First-principles data

r2SCAN+U run on inverse spinel nickel ferrite (#91), elements: metals finished: formation energy of the most stable exchange antisite pair = 0.17 eV
r2SCAN run on Fe4NiSi3 (#162) finished: average volume per atom = 11.3 A^3/atom
HSE06 run on HgBe4Te5 (#5) finished: calculated Eg = 2.37 eV
HSE06 run on Sm2MgZrO6 (#14) finished: ε∞ = 3.98, wavenumber of the lowest optical phonon at the Γ point = 81 cm^-1, wavenumber of the highest vibrational mode at the Brillouin zone center with TO–LO splitting = 687 cm^-1
r2SCAN+rVV10 run on La2InGe2 (210) surface (#127) finished: work function φ = 3.70 eV
r2SCAN run on SrY3Si4 (P21/m) finished: bulk elastic modulus = 78 GPa
a Pourbaix diagram (r2SCAN, with tabulated energies of ions and oxides) run on Ti5AlSb3 (#193), pH: 7 finished: aqueous decomposition free energy ΔG_pbx at 1.23 V and pH 7 = 7.06 eV atom⁻¹, fraction of non-O, non-H atoms dissolved or released as gas at pH 7 and 1.23 V = 22 %, volume of oxygen-bearing solid decomposition products relative to the original volume at 1.23 V and pH 7 = 1.3
r2SCAN run on Ag4ScSn3Te8 (R-3m), (10-14) surface finished: surface energy per unit area = 0.35 J m-2
r2SCAN run on M'-YTaO4 (P2/c), (010) surface finished: surface energy per unit area = 0.81 J m-2
r2SCAN+rVV10 run on Rb3AuIn8 (#119) finished: average volume per atom = 32.4 A^3/atom
r2SCAN run on Mg2ZnO3 (#139) finished: self-trapping energy EST of a hole = 0.15 eV, STH level depth = 1.42 eV
r2SCAN run on MnRu2Ga3 (#129) finished: maximum local magnetic moment = 3.46 Bohr magnetons, saturation magnetic polarisation Js = 0.00 T, absolute value of the spin polarization at EF = 0.00 %, energy of the lowest non-ferromagnetic order relative to the ferromagnetic state = -8 meV per magnetic atom